Q: What does DFT-HSE06 give for Zn2PtBr8 [C2/m]?
A: The computed band gap is 2.27 eV.

Q: What does DFT-r2SCAN give for Yb3Pd2Ga9 [Immm]?
A: The volume is 17.9 Å³/atom.

Q: What does r2SCAN+rVV10 give for CsSrCuBr4 [P2_1/m]?
A: The hole mass (along b) is 1.3 m_e, the hole mass (at 5° from a) is 13 m_e and the hole mass (at 5° from the normal to the ab plane) is 46 m_e.

Q: What does r2SCAN+rVV10 give for CH6F6N3P [R-3m]?
A: The electron density of states mass is 0.75 m_e, the effective density of conduction states at 300 K is 1.6e+19 per cm³, the distance to the next conduction band is 0.19 eV, the hole mass is 23 m_e, the hole density of states mass is 25 m_e and the effective density of valence states at 300 K is 3.1e+21 per cm³.

Task: estimate the DFT-r2SCAN result for K3Pr(PO4)2 [P2_1/m].
Answer: elastic constant (C11) 90.1 GPa, elastic constant (C12) 28.7 GPa, elastic constant (C13) 34.7 GPa, elastic constant (C22) 102 GPa, elastic constant (C23) 34.6 GPa and elastic constant (C33) 139 GPa

Task: estimate the DFT-r2SCAN result for Y3Al [Pmmn].
Answer: electrons per atom (filled shells, Y 4d) 2.1, band centre from the Fermi level (filled shells, Y 4d) -1.16 eV, electrons per atom (filled shells, Al 3p) 2.4 and band centre from the Fermi level (filled shells, Al 3p) -1.69 eV

Task: estimate the r2SCAN shifted to the HSE06 gap result for YAmV2O8 [I-4m2].
Answer: refractive index at long wavelengths 2.02, electronic permittivity 4.09, refractive index at 589 nm 2.08, birefringence at long wavelengths 0.153, birefringence at 589 nm 0.168 and Abbe number 24

Q: What does DFT-r2SCAN give for Y2FeAl4Ge2 [I4/mmm]?
A: The mean Bader charge (Y) is 1.56 e, the mean Bader charge (Fe) is -4.18 e, the mean Bader charge (Al) is 1.32 e and the mean Bader charge (Ge) is -2.11 e.

Q: What does DFT-r2SCAN give for Cs6Au4H [P4/mnc]?
A: The mean Bader charge (Cs) is 0.71 e, the mean Bader charge (Au) is -0.87 e and the mean Bader charge (H) is -0.73 e.

Task: estimate the DFT-r2SCAN result for La3Pt2Zn9 [Immm].
Answer: electrons per atom (filled shells, Zn 3d) 10 and band centre from the Fermi level (filled shells, Zn 3d) -7.45 eV

Task: estimate the DFT-r2SCAN result for LaNiRhSnAs [P4/nmm].
Answer: mean Bader charge (La) 1.58 e, mean Bader charge (Ni) -0.11 e, mean Bader charge (Rh) -1.04 e, mean Bader charge (Sn) 0.29 e and mean Bader charge (As) -0.71 e

Q: What does DFT-r2SCAN give for Ba3Rh4Ga4 [I-43m]?
A: The electrons per atom (filled shells, Ga 4p) is 2.3 and the band centre from the Fermi level (filled shells, Ga 4p) is -2.31 eV.

Task: estimate the DFT-r2SCAN result for BaCa4Mg [Pmma].
Answer: magnetisation 0.005 T and spin polarisation at Fermi level 5 %

Q: What does DFT-r2SCAN give for Y3Sc3IrTe2 [P-62m]?
A: The computed band gap is 0.00 eV.

Task: estimate the DFT-r2SCAN result for Pt6AlGe [P4/mmm].
Answer: unscreened plasma energy of free electrons 3.05 eV, least unscreened plasma energy over polarisations 2.99 eV, lowest plasmon 21.44 eV, sunlight absorbed by an opaque piece 42 %, daylight through a 10 nm film 11 % and width of hyperbolic range 0.00 eV

Task: estimate the r2SCAN+rVV10 result for C14H10CoN6O4 [Cc].
Answer: largest spin moment within a sphere 2.57 μB, mean spin splitting in the top 1 eV of filled states 0.003 eV, mean spin splitting in the bottom 1 eV of empty states 0.010 eV and best other order less best altermagnet 0.0 meV per magnetic atom

Task: estimate the DFT-r2SCAN result for LaFe2Ga2C [P4/mmm].
Answer: mean spins with what they induce (Fe) 2.04 μB

Q: What does DFT-r2SCAN give for YCu4Ge2 [P42/mnm]?
A: The electrons per atom (filled shells, Ge 4p) is 3.5 and the band centre from the Fermi level (filled shells, Ge 4p) is -3.24 eV.

Q: What does DFT-r2SCAN give for TaRh6Sn [P4/mmm]?
A: The colour CIELAB (L*) is 83, the colour CIELAB (a*) is -3, the colour CIELAB (b*) is -1 and the colour CIELAB (C*) is 3.

In experiments on ZnS (phase not stated), the hole mass is 0.59 m_e.
Task: estimate the DFT-r2SCAN result for ZnS [P3m1].
Answer: electron density of states mass 0.20 m_e, effective density of conduction states at 300 K 2.3e+18 per cm³, distance to the next conduction band 0.04 eV, hole mass 1.4 m_e, hole density of states mass 1.8 m_e and effective density of valence states at 300 K 6e+19 per cm³

Task: estimate the r2SCAN with spin–orbit coupling result for Na2BaMg(PO4)2 [P-3].
Answer: valence spin splitting 0.00 meV, valence spin splitting coefficient α 0.00 eV Å, conduction spin splitting 0.00 meV and conduction spin splitting coefficient α 0.00 eV Å

Task: estimate the DFT-r2SCAN result for La2Mg15Zn2 [R-3m].
Answer: width of hyperbolic range 0.00 eV and mean interband ε2 from 800 to 2500 nm 61

Q: What does DFT-r2SCAN give for Yb(SeO3)Cl [Pnma]?
A: The field gradient Vzz (Se) is -35.7 ×10²¹ V/m², the field gradient's asymmetry (Se) is 0.16, the field gradient Vzz (Cl) is 6.14 ×10²¹ V/m², the field gradient's asymmetry (Cl) is 0.27, the quadrupole coupling size (Cl) is 12.1 MHz and the highest NQR line (Cl) is 6.14 MHz.

When Cd5ZnO6 (alloy, Fm-3m) is measured, the electron mass is 0.17 m_e (film, 100 nm, ARPES).
Task: estimate the DFT-r2SCAN result for Cd5ZnO6 [C2/m].
Answer: electron effective mass 0.16 m_e

Task: estimate the DFT-HSE06 result for KAgZn2Cl6 [C2/c].
Answer: computed least direct gap 4.41 eV and computed band gap with spin-orbit coupling 4.28 eV

Task: estimate the DFT-r2SCAN result for LuFeH5 [Cmcm].
Answer: electrons per atom (filled shells, H 1s) 1.2 and band centre from the valence band top (filled shells, H 1s) -4.68 eV

Q: What does r2SCAN with spin–orbit coupling give for V6CrFe [Cmmm]?
A: The magnetic anisotropy constant is 0.035 MJ/m³ and the magnetic anisotropy energy is 0.0055 meV per magnetic atom.

Task: estimate the DFT-r2SCAN result for LaRuGe3 [I4mm].
Answer: nearest neighbours (Ru–Ge) 2.37 Å and nearest neighbours (La–Ge) 3.22 Å

Task: estimate the DFT-r2SCAN result for SrPdCu2Ga4 [R-3m] (remark: metallic, and in good metals electrons carry most of the heat).
Answer: bulk over shear modulus 2.11, longitudinal sound speed 4.23 km/s, transverse sound speed 2.28 km/s, mean sound speed 2.54 km/s, Debye temperature 289 K and minimum lattice thermal conductivity 0.71 W/(m K)

Task: estimate the DFT-r2SCAN result for Y2Pd4InSi3 [P-4m2].
Answer: nearest neighbours (Pd–Si) 2.34 Å, nearest neighbours (Pd–In) 2.62 Å and nearest neighbours (Y–Pd) 3.15 Å

Q: What does DFT-r2SCAN give for LuIrGe [Pnma]?
A: The states at Fermi level with spin-orbit coupling is 0.27 per eV per atom.

Task: estimate the DFT-r2SCAN result for Rb2GaTe3O12 [R-3m].
Answer: volume 14.3 Å³/atom